GaMnAg2Se4 (Aem2, no. 39); DFT-r2SCAN; density of states within about 0.4 eV of the Fermi level 0.359 states/eV per atom; spin polarisation near the Fermi level 55.65 %; largest spin moment on one atom 4.159 μB
HgInAu4Ag2Mg4 (P2/m, no. 10); DFT-r2SCAN; density of states within about 0.4 eV of the Fermi level 0.244 states/eV per atom
V2Nb2Si4As3P (I4mm, no. 107); AM05; density of states within about 0.4 eV of the Fermi level 0.285 states/eV per atom
Nb2SSeTe2 (P3m1), +1% biaxial strain in the (0001) plane; DFT-HSE06; density of states within about 0.4 eV of the Fermi level 0.652 states/eV per atom
Sc8AsP3Te4 (R-3m, no. 166); DFT-HSE06; density of states within about 0.4 eV of the Fermi level 0.343 states/eV per atom
α-iron, parallel spins; DFT-r2SCAN; density of states within about 0.4 eV of the Fermi level 0.767 states/eV per atom; spin polarisation near the Fermi level -65.59 %; largest spin moment on one atom 2.704 μB [measured: Fe (Im-3m): ordered moment 2.18 μB (for Fe, spin moment, 3d plus 4s, neutron diffraction)]
Ga2In2Au7 (C2/m, no. 12); DFT-PBEsol; density of states within about 0.4 eV of the Fermi level 0.284 states/eV per atom; shear modulus (Hill average) 19.43 GPa; Young's modulus (Hill average) 54.83 GPa; Poisson's ratio (Hill average) 0.411; longitudinal speed of sound in a polycrystal 3.072 km/s; transverse speed of sound in a polycrystal 1.195 km/s
SnCu2Te3 (Cmc21, no. 36); DFT-r2SCAN; density of states within about 0.4 eV of the Fermi level 0.246 states/eV per atom
Y5Si2O12 (C2/m), on the lattice of Y5Ge2O12; DFT-r2SCAN; density of states within about 0.4 eV of the Fermi level 0.563 states/eV per atom
MnB2 (manganese diboride) (P6/mmm, no. 191), under uniaxial strain of +2.4% in the [0001] direction, other dimensions fixed; DFT-HSE06; density of states within about 0.4 eV of the Fermi level 0.065 states/eV per atom; largest spin moment on one atom 3.354 μB [measured: unstrained MnB2 (P6/mmm): ordered moment 2.6 μB (for Mn, by neutron diffraction)]
Mo3TaS7Te (P3m1, no. 156); BEEF-vdW; density of states within about 0.4 eV of the Fermi level 0.242 states/eV per atom
Zn8NbMn3 (P3m1, no. 156), at 10 GPa; DFT-r2SCAN; density of states within about 0.4 eV of the Fermi level 0.439 states/eV per atom; spin polarisation near the Fermi level -26.32 %; largest spin moment on one atom 3.873 μB
Y5O7 (C2/m, no. 12), uniaxial strain ε = +1.5% along [010]; HISS; density of states within about 0.4 eV of the Fermi level 0.105 states/eV per atom; energy relative to the unstrained cell 2.484 meV/atom; uniaxial stress, positive in tension 3.958 GPa
Mn3Sn3Se2Te4 (P3m1, no. 156); DFT-r2SCAN; density of states within about 0.4 eV of the Fermi level 0.232 states/eV per atom; spin polarisation near the Fermi level 14.94 %; largest spin moment on one atom 4.391 μB
Cu2Cr3VS8 (R-3m); DFT-PBEsol; density of states within about 0.4 eV of the Fermi level 0.501 states/eV per atom; spin polarisation near the Fermi level 76.37 %; shear modulus (Hill average) 36.49 GPa; Young's modulus (Hill average) 98.14 GPa; elastic constant C11 164.2 GPa; elastic constant C12 83.89 GPa
SnHgAs2 (Cm, no. 8); DFT-HSE06 (remark: doubtful); density of states within about 0.4 eV of the Fermi level 0.120 states/eV per atom
Co6Nb4Ta3 (R-3m, no. 166), -0.75% (0001) biaxial strain; DFT-PBEsol; density of states within about 0.4 eV of the Fermi level 1.040 states/eV per atom; energy relative to the unstrained cell 2.382 meV/atom; mean in-plane stress, positive in tension -3.258 GPa
Fe3SiTe2 (P63/mmc, no. 194); DFT-HSE06; density of states within about 0.4 eV of the Fermi level 0.278 states/eV per atom; spin polarisation near the Fermi level -6.46 %; largest spin moment on one atom 3.152 μB
AlGa4Fe (I4/mcm, no. 140), under uniaxial strain of +3% in the [110] direction, other dimensions fixed; DFT-PBEsol; density of states within about 0.4 eV of the Fermi level 0.595 states/eV per atom; spin polarisation near the Fermi level -20.30 %; largest spin moment on one atom 0.636 μB; energy relative to the unstrained cell 5.595 meV/atom; uniaxial stress, positive in tension 4.116 GPa
CrMo2WC4 (Amm2, no. 38); DFT-r2SCAN; density of states within about 0.4 eV of the Fermi level 0.247 states/eV per atom
WNb3Te2S2Se4 (Pm, no. 6); rev-vdW-DF2; density of states within about 0.4 eV of the Fermi level 0.665 states/eV per atom
PbSi3 (P3m1, no. 156); LAK; density of states within about 0.4 eV of the Fermi level 0.150 states/eV per atom
RhSn4 (P3121), at 1 GPa; r2SCAN+D3(BJ)-ATM; density of states within about 0.4 eV of the Fermi level 0.282 states/eV per atom
NbTaCr2C4 (Imma, no. 74), Imma-type order, 62% pairs of dissimilar atoms; DFT (LDA) (remark: not the ground state); density of states within about 0.4 eV of the Fermi level 0.701 states/eV per atom; spin polarisation near the Fermi level 34.06 %; largest spin moment on one atom 1.696 μB